Compound; Symmetry; System; Theory; Remark; Result; measured
PbZnS₂; R3m, #160; on the lattice of PbCdS2; PBE; -; "mean NN distance 2.583 Å; average of the 4 shortest interatomic distances from the Zn site 2.513 Å"; -
CuInSn₂O₆; Pmm2, #25; +2.4% uniaxial strain along [001], other dimensions held; PBEsol; -; magnetization M 0.03 μ_B/atom; -
ordered Cs₀.₅Rb₀.₅AlCl₃; F4̄3m, #216; -; PBEsol; -; formation energy per atom -1.57 eV per atom; -
Pb₂AlTaO₆; P4/mmm, #123; -; PBEsol; -; mean atomic volume 12.2 Å³/atom; -
Cd2SnGeAs4; I-4; -; mBJ; -; calculated minimum direct energy gap 0.442 eV; -
CaZn₂Cu₃; Cmmm, #65; -1.5% uniaxial strain along [100]; PBEsol; -; calculated VBM–CBM gap 0.00 eV; -
lithium iron(III) pyrophosphate; P2₁, #4; +3% biaxial strain in the (001) plane; PBEsol; -; "maximum first-shell O–neighbour separation r_max 1.616 Å; strain perpendicular to the (001) plane -1.808 %"; -
WVO₄; Pmma, #51; -; PBE; -; mean atomic volume 17.5 Å³/atom; -
vanadium ditelluride; -; isolated sheet; PBE; -; "density of states within about 0.2 eV of the Fermi energy 0.555 states/eV per atom; spin polarization P close to the Fermi level 0.59 %; maximum local spin moment 1.129 μB"; -
Fe₃GaO₆; R3, #146; +1% biaxial strain in the (0001) plane, other dimensions held; PBE; -; "mean NN distance 1.950 Å; smallest first-neighbour distance of iron 1.939 Å; maximum first-shell Fe–neighbour separation r_max 2.184 Å"; -
tetragonal WO3; P4/ncc; +1.5% uniaxial strain along [110]; CHGNet 0.3.0 (machine-learned potential); -; mean atomic volume 14.6 Å³/atom; unstrained WO3 (P4/ncc): volume 13.74 Å³/atom (diffraction)
CuAl₂O₂S₂; Imma, #74; +1.5% uniaxial strain along [010]; PBEsol; -; mean atomic volume 13.0 Å³/atom; -
Ag2Bi2S3Te3; Cm; -; r2SCAN; doubtful: it includes the strain energy of another functional's geometry; formation energy per atom -0.03 eV per atom; -
rhombohedral BTO; -; +1.2% biaxial strain in the (0001) plane; rigid-ion Morse (force field); "doubtful; without LO-TO splitting"; highest Γ-point phonon frequency 635 cm-1; unstrained BaTiO3 (R3m): highest zone-centre phonon 522 cm⁻¹ (single crystal, Raman scattering)
YLaSb2Te2; P4mm; -; PBEsol; -; "mass per unit volume 7.022 g/cm3; mean NN distance 3.127 Å; length of lattice vector a 4.289 Å; c 9.339 Å; average of the 9 shortest interatomic distances from the Y site 3.225 Å"; -
ordered Si₀.₅Ge₀.₅; P2₁/m, #11; -1% biaxial strain in the (001) plane; r2SCAN; without LO-TO splitting; highest Γ-point phonon frequency 499 cm-1; Si0.5Ge0.5 (diamond-type random alloy, Fd-3m): highest zone-centre phonon 490 cm⁻¹ (film, 300 K, Raman scattering)